Crystal; Symmetry; Case; lab value; Functional; Calculated smallest direct gap [eV]
trigonal Ga4TeSe3; P3m1; -; -; r2SCAN+D3(BJ); 0.856
trigonal Zn2SeTe; P3m1; -; ZnSe0.5Te0.5 (alloy, F-43m): band gap 2.3 eV; r2SCAN meta-GGA; 1.042
orthorhombic TiO2 (titanium dioxide); Pnma; -; TiO2 (anatase, I41/amd): smallest direct gap 3.5 eV; r2SCAN0; 5.786
rhombohedral GeSi3; R3m; (0001) biaxial strain, ε = +1%; -; HSE03; 1.388
trigonal Hg3S2Se; P3m1; at 6 GPa; -; PBE0; 0.517
matlockite (PbFCl); P4/nmm; (100) biaxial strain, ε = -3%; unstrained PbFCl (P4/nmm): band gap 5.2 eV (single crystal, reflection spectroscopy); RPBE; 3.702
orthorhombic Ba3Ti2PbO9; Cmmm; -; -; r2SCAN meta-GGA; 2.200
orthorhombic TiSi2O6; C222; -; -; HSEsol; 5.876
InTe; P-6m2; -; InTe (tetragonal TlSe-type, I4/mcm): band gap 0.4 eV (77 K, scanning tunnelling spectroscopy); PBE+D3; 0.198
monoclinic TaNbO5; C2/m; uniaxial strain ε = -2.4% along [010]; -; HSE06@PBE; 4.346
clinopyroxene calcium magnesium metasilicate; -; -; -; PBE0@PBE; 7.810
rhombohedral MoAsF; R3m; uniaxial strain ε = +1.5% along [1-100]; -; rVV10; 1.258
BaMgC2O6; R-3m; started as R32; -; HSE06@PBE; 6.258
cubic BTO; -; shear strain of +0.75% between the [001] and [110] directions; unstrained BaTiO3 (Pm-3m): band gap 3.41 eV (thermal gap from high-temperature equilibrium conductivity (above 600 C), conductivity minimum vs PO2); vdW-DF-cx; 1.882
tetragonal ZnLaScO4; I4mm; -; -; DFT (PBEsol); 1.464
Mg2CdZnO4; P3m1; +1% biaxial strain in the (11-20) plane; -; HSE06@PBE; 2.372